DFT results

PBEsol run on Ca2CdSi [Fm-3m] (remark: without LO-TO splitting) finished: highest zone-center phonon frequency = 201 cm⁻¹
r2SCAN run on dititanium nitride [P3̄m1] (remark: without LO-TO splitting) finished: highest zone-center phonon frequency = 571 cm⁻¹
r2SCAN run on ordered Ga₀.₅In₀.₅As [R3̄m] (remark: without LO-TO splitting) finished: highest zone-center phonon frequency = 157 cm⁻¹
r2SCAN run on SnZnAu₂S₃Se [P1] (remark: without LO-TO splitting) finished: highest zone-center phonon frequency = 343 cm⁻¹
r2SCAN run on Zn₂Hg₂CdSe₅ [I4̄m2], -1% (001) biaxial strain (remark: without LO-TO splitting) finished: highest zone-center phonon frequency = 218 cm⁻¹
PBEsol run on β-silicon nitride, shear strain of +3.38% between the [0001] and [112̄0] directions (remark: without LO-TO splitting) finished: highest zone-center phonon frequency = 1040 cm⁻¹ [expt.: unstrained Si3N4 (beta, P63/m): highest zone-centre phonon 1045 cm⁻¹ (ceramic, 300 K, micro-Raman)]
PBEsol run on Hg₂CdMgSe₄ [Pm], in the unit cell of MgCdHg₂S₄ (remark: without LO-TO splitting) finished: highest zone-center phonon frequency = 327 cm⁻¹
vdW-DF2 run on NdCsO₂ [R3̄m], at 4 GPa (remark: without LO-TO splitting) finished: highest zone-center phonon frequency = 430 cm⁻¹
PET-OMAD-S (machine-learned potential) run on NbRhAl2 [P4/mmm] (remark: without LO-TO splitting) finished: highest zone-center phonon frequency = 370 cm⁻¹
LDA run on PbGe₈Si₃ [P3m1], at 4 GPa (remark: without LO-TO splitting) finished: highest zone-center phonon frequency = 410 cm⁻¹
PBEsol run on Sn₂CdAs₂ [R3̄m], shear strain of +1.5% between the [112̄0] and [11̄00] directions (remark: without LO-TO splitting) finished: highest zone-center phonon frequency = 177 cm⁻¹
r2SCAN run on AlGa₂AsSb₂ [P3m1], in the unit cell of Ga₂AlPSb₂ (remark: without LO-TO splitting) finished: highest zone-center phonon frequency = 346 cm⁻¹